- Y3AlO6 (space group Cmc21), temperature: 300: DFT-HSE06 lattice thermal conductivity along c at 300 K by the Boltzmann equation in HSE06 5.88 W/(m K)
- HfGeO4 (space group I41/a): r2SCAN+rVV10 bulk modulus 244 GPa; vs lab value: bulk modulus = 242 GPa (high-pressure angle-dispersive powder X-ray diffraction)
- Ra4Zr3TiO12 (space group P4/mmm): Meep, on r2SCAN with the gap of HSE06 efficiency of a flat lens's zone at 532 nm 37.1 %
- MgCdGe2As4 (space group I-4), temperature: 300: DFT-r2SCAN lattice thermal conductivity along c at 300 K by the Boltzmann equation in r2SCAN 8.40 W/(m K)
- Gd5Mo2O12 (space group C2/m): DFT-r2SCAN energy of formation -3.27 eV/atom
- V8Mo4Cr (space group C2/m): DFT-r2SCAN theoretical band gap 0.00 eV
- Na2N2F (space group R-3m), (10-11) surface: r2SCAN+rVV10 surface energy 0.51 J/m2
- Gd3CuO6 (space group Amm2): r2SCAN+U shear modulus 50 GPa, Young's modulus 133 GPa
- K2AgNbS4 (space group Fddd): the Bethe-Salpeter equation for an X-ray absorption spectrum (on r2SCAN's bands) cross-section at the first peak of the S K edge by the Bethe-Salpeter equation 0.28 Mb
- In4SbSe3 (space group I4/mmm): Eliashberg theory (on r2SCAN's linear response, with PBEsol's spin-orbit correction) coherence length without defects in r2SCAN, with any correction for spin-orbit coupling 167 nm, product of λ and the phonons' mean square energy in r2SCAN, with any correction for spin-orbit coupling 97 meV², logarithmic mean energy of the phonons that couple in r2SCAN, with any correction for spin-orbit coupling 10.0 meV
- Ag2Al2Te3Se (space group C2): AMSET without the carriers' screening of phonons (r2SCAN's bands fitted to HSE06's, with spin-orbit coupling) share of polar phonons in the pure crystal's scattering of electrons at 600 K 94 %, ratio of the best axis's peak power factor with electrons at 600 K by AMSET to the worst axis's at that doping 1.1, peak power factor with electrons at 600 K by AMSET along the best axis 6.3 μW/(cm K²), conductivity with 10¹⁹ electrons per cm³ at 600 K by AMSET 202 S/cm, mobility with 10¹⁹ electrons per cm³ at 600 K by AMSET 126 cm²/(V s)
- Ca2V2O7(010) slab (space group P-1): DFT-r2SCAN ionization energy 7.38 eV
- MgCd2Te3 (space group Imm2): a fit to the RPA's screening (on r2SCAN's bands) inverse range of the screening 1.11 Å⁻¹
- Bi8Te3 (space group R-3m): r2SCAN+D4 energy of formation -0.12 eV/atom
- Ti6Si2B (space group P-62m): DFT-r2SCAN net moment 0.00 μB/atom
- HgBeSe2 (space group I-42d): r2SCANh electronic permittivity 7.38, lowest optical vibration at Γ 39 cm⁻¹, highest vibration at Γ, with the longitudinal shift 503 cm⁻¹